Simulation summary

When Cs2Sb (Pnma) is calculated with r2SCANh, the volume is 49.4 Å³ per atom. Measurements on it find a volume of 46.27 Å³/atom (diffraction).

We ran r2SCAN on demicheleite-(Cl) (BiSCl) and found that its lattice constant a is 7.821 Å, its lattice constant b is 4.001 Å and its lattice constant c is 10.388 Å. As measured, it has a = 7.751, b = 3.995, c = 9.992 Å (diffraction, on the paper's own axes).

When antifluorite Mg2Si is calculated with PET-OMAD, harmonic, on a structure that the potential relaxed and DFT didn't (remark: without LO-TO splitting), the top optical phonon is 279 cm⁻¹. When it is measured, the highest zone-centre phonon is 267 cm⁻¹ (at 300 K).

When PbFe12O19 (P63/mmc) is calculated with HSE06, corrected for spin-orbit coupling, the energy of formation is -1.69 eV per atom.

When Cs4Ge(P2Se6)2 (Pca21) is calculated with HSEsol, the lattice constant a is 14.794 Å, the lattice constant b is 7.570 Å and the lattice constant c is 24.644 Å. As measured, it has a = 14.327, b = 7.62, c = 24.63 Å (293 K, diffraction, on the paper's own axes).

We ran r2SCANh on weissbergite (TlSbS2) (structure relaxed with r2SCAN+rVV10) and found that its computed band gap is 1.98 eV. Experiment gives it a band gap of 1.54 eV (300 K, indirect, electroabsorption).

We ran optB88-vdW on Ba4Ru3O10 (Cmce) and found that its spin moment of Ru is 0.77 μB. When it is measured, the ordered moment is 1 μB (for Ru, roughly, the largest, on the Ru at the trimers' ends).

We ran revTPSS on Heusler Pd2HfAl and found that its energy of formation is -0.81 eV per atom.

When Heusler Mn2VGa (Fm-3m) is calculated with HSEsol, the net moment is 1.27 μB per atom. As measured, it has a saturation moment per atom of 0.47 μB (polycrystal, 5 K, magnetometry).

We ran SCAN on Tl2Hg3S4 (C2/c) and found that its volume is 26.7 Å³ per atom. When it is measured, the volume is 25.07 Å³/atom (293 K, diffraction).

We ran BLYP on orthoferrite SmFeO3 (Pnma) and found that its lattice constant a is 5.773 Å, its lattice constant b is 7.806 Å and its lattice constant c is 5.452 Å. As measured, it has a = 5.402, b = 5.591, c = 7.711 Å (orthorhombic perovskite, 300 K, Pbnm setting, powder XRD, on the paper's own axes).

We ran rev-vdW-DF2 on NaCeP2Se6 (P21/c) and found that its net moment is 0.10 μB per atom.

When Heusler Ni2TiSn is calculated with PBEsol, the volume is 13.8 Å³ per atom. In the lab, Ni2TiSn (Fm-3m) shows a volume of 14.11 Å³/atom (diffraction).

We ran MACE-MPA-0 (a learned potential that was trained on PBE), at its own relaxed structure and not DFT's on Heusler Mn2VAl (Fm-3m) and found that its volume is 12.2 Å³ per atom.

We ran revTPSS on Cr2AlC MAX phase (remark: in its own antiferromagnetic order) and found that its net moment is 0.00 μB per atom.

We ran vdW-DF3-opt2 on Tl2O3 (Ia-3) and found that its lattice constant a is 10.677 Å. Experiment gives Tl2O3 (Ia-3) a = 10.591 Å (cubic).

When ErCl3 (C2/m) is calculated with rev-vdW-DF2, the energy of formation is -2.46 eV per atom. Experimentally, it has a formation enthalpy of -2.51 eV/atom (298 K).

We ran vdW-DF2 on LaAu2Ge2 (I4/mmm) and found that its lattice constant a is 4.788 Å and its lattice constant c is 10.582 Å. As measured, it has a = 4.422, c = 10.45 Å (ThCr2Si2-type tetragonal, 300 K, powder XRD).

When defect stannite HgIn2Te4 (structure relaxed with r2SCAN+rVV10) is calculated with evGW0, the computed band gap is 1.41 eV. Experiment gives it a band gap of 0.9 eV (defect stannite, single crystal, 300 K, direct, E perpendicular to c, electroreflectance).

When dimorphite (As4S3) is calculated with optB86b-vdW, the volume is 26.0 Å³ per atom. As measured, As4S3 (Pnma) has a volume of 26.28 Å³/atom (diffraction).

We ran vdW-DF3-opt2 on rock salt RbBr (Fm-3m) and found that its lattice constant a is 6.834 Å. When RbBr (Fm-3m) is measured, a = 6.86 Å.

When monoclinic WO2 is calculated with r2SCAN+U (remark: in its own antiferromagnetic order), the net moment is 0.00 μB per atom.

When SnNb2O6 (C2/c) is calculated with BEEF-vdW, the volume is 13.6 Å³ per atom. Experiment gives it a volume of 12.87 Å³/atom (diffraction).

We ran PBEsol-1/2 on CsCdInTe3 (C2/c) (structure relaxed with r2SCAN+rVV10) and found that its computed least direct gap is 2.17 eV. As measured, it has a band gap of 1.78 eV (monoclinic).